Calculated properties

HfZr2TiO8 in Pm, -1.5% biaxial strain in the (010) plane by TPSS -> computed E_gap 3.13 eV
CuO in P42/mmc by LDA (remark: without LO-TO splitting) -> highest-frequency Γ mode without LO–TO splitting 569 cm-1 [expt.: CuO (monoclinic (tenorite), C2/c): highest zone-centre phonon 625 cm⁻¹ (powder, 300 K, Raman spectroscopy)]
NaCl-type BaTe by r2SCAN -> computed E_gap 1.96 eV
PbVO3 in P4mm, spins ferromagnetic by LDA+U -> magnetization M 0.20 Bohr magnetons per atom
Ba₃SiSe in Pm-3m by SevenNet-0 (machine-learned potential) -> ΔEf -0.56 eV atom⁻¹
Sn₈Cu₃Au₅ in C2/m by PBE -> incompressibility 75 GPa
PdPt₂Si in Pmc2₁, same cell size and shape as Pt₂GeSi by PBE -> computed E_gap 0.00 eV
westerveldite (FeAs), ε_biax = +1.5% in the (100) plane, all other strains zero by LAK -> magnetization M 0.00 Bohr magnetons per atom
InGaBi2 in P4/mmm, +3% biaxial strain in the (001) plane by MS2 -> electronic density of states near the Fermi level (within about 0.2 eV) 0.541 states/eV per atom, Fermi-surface average of vF 9.223 10⁵ m/s
AlGaPAs in P3m1, biaxially strained by -1% in the (0001) plane by GW (G0W0 from PBE) -> computed Eg^dir 2.128 eV
PbCdSeTe in P3m1 by PBE -> frequency of the lowest Γ-point optical mode (negative values denote imaginary frequencies) 22.31 cm-1
Pt₂Ti₂SiGe in P-4m2 by r2SCAN -> incompressibility 173 GPa